| formula | symmetry | case | method | volume [Å³/atom] | lab value |
|---|---|---|---|---|---|
| TaW<sub>2</sub> | Fmmm, No. 69 | uniaxially strained by +0.75% along [010] | PBE | 16.8 | - |
| SnMoS4 | P-6m2 | - | r2SCAN+rVV10 | 20.2 | - |
| CaC2-II | C2/c | - | PBEsol | 15.5 | CaC2 (P-1): volume 16.32 Å³/atom (diffraction) |
| 2H-SiC | P63mc | -1.5% uniaxial strain along [0001] | PET-OMAD-S (machine-learned potential) | 10.2 | unstrained SiC (P63mc): volume 10.34 Å³/atom (diffraction) |